DFT results

1. Ba₂LiScO₄ (P4/mmm, tetragonal): DFT (LDA) (remark: doubtful: it includes the strain energy of another functional's geometry) energy of formation -3.21 eV/atom
2. ZrAg (R3̄m, rhombohedral): rVV10 volume 20.6 Å³/atom; vs experimental value: ZrAg (P4/nmm): volume 19.85 Å³/atom (diffraction)
3. CuMnSb (I4̄m2, tetragonal), +2.25% biaxial strain in the (110) plane: MACE-MPA-0 (machine-learned potential) energy relative to the unstrained cell 5.176 meV/atom, mean in-plane stress, positive in tension 1.915 GPa
4. C₅Si (P3m1, trigonal), -1.5% biaxial strain in the (0001) plane: DFT-r2SCAN mean electron mass 0.41 m_e
5. TlCoHfF7 (Cmcm): PBE+U volume 14.9 Å³/atom
6. Sn₂Sb₂Se₅ (Cm, monoclinic): PET-OMat-S (machine-learned potential) volume 29.3 Å³/atom
7. MgZn2O3 (Cm), Cm order with 44% unlike pairs: r2SCAN+D4 (remark: doubtful: it includes the strain energy of another functional's geometry) energy relative to the Cm order with 50% unlike pairs 7.150 meV/atom
8. Pt₃Zn₃Sn₂ (R3m, rhombohedral): PET-OMAD-S (machine-learned potential) lowest optical phonon at the zone centre (negative if imaginary) 16.76 cm⁻¹
9. InSe, sheet: DFT-PBEsol lattice constant a 4.017 Å, lattice constant b 11.08 Å, mean distance to the nearest neighbour 2.650 Å, height between the outermost atoms 3.374 Å
10. Mg₂Zn₃O₅ (R3m, rhombohedral): PBEsol+D3 calculated smallest direct gap 1.467 eV; vs experimental value: Zn0.6Mg0.4O (alloy, wurtzite, P63mc): optical gap 4.35 eV (film, 298 K, approximate, excitonic absorption edge, barrier layers, optical transmittance)
11. Ge2SSe, sheet, +2% uniaxial strain in its plane, at right angles to a shortest lattice vector, other dimensions held: CHGNet 0.3.0 (machine-learned potential) (remark: doubtful: it relaxed to a cell whose proportions differ from the given one's by over 8%) lowest optical phonon at the zone centre (negative if imaginary) 59.02 cm⁻¹
12. MgIn₂HfO₆ (P3̄m1, trigonal), +1.5% uniaxial strain along [11-20]: DFT-r2SCAN volume 12.7 Å³/atom
13. BeHgZn₂Te₄ (C2, monoclinic): DFT-PBEsol density 6.328 g/cm³, mean distance to the nearest neighbour 2.591 Å, lattice constant a 8.549 Å, lattice constant b 24.44 Å, lattice constant c 6.043 Å, β of the conventional cell 135.0 °
14. GaY₃N₄ (P4̄3m, cubic): SevenNet-l3i5 (machine-learned potential) lowest optical phonon at the zone centre (negative if imaginary) 141.4 cm⁻¹
15. Ga₄Al₂N₅P (P3m1, trigonal), +2.4% biaxial strain in the (0001) plane, other dimensions held: DFT-PBE density of states within about 0.4 eV of the Fermi level 0.042 states/eV per atom, energy relative to the unstrained cell 15.31 meV/atom, mean in-plane stress, positive in tension 7.745 GPa
16. Pt2NiAg2Cu7 (Pmmm): SevenNet-0 (machine-learned potential) bulk modulus 145 GPa